Computed values

europium hexaboride (EuB6) in Pm-3m
functional: rVV10
total magnetic moment per atom: 0.97 μB/atom
observed: net moment 1 μB/atom

Ca3Cr2Si3O12 garnet
functional: r²SCAN+rVV10
remark: in its own antiferromagnetic order
total magnetic moment per atom: 0.00 μB/atom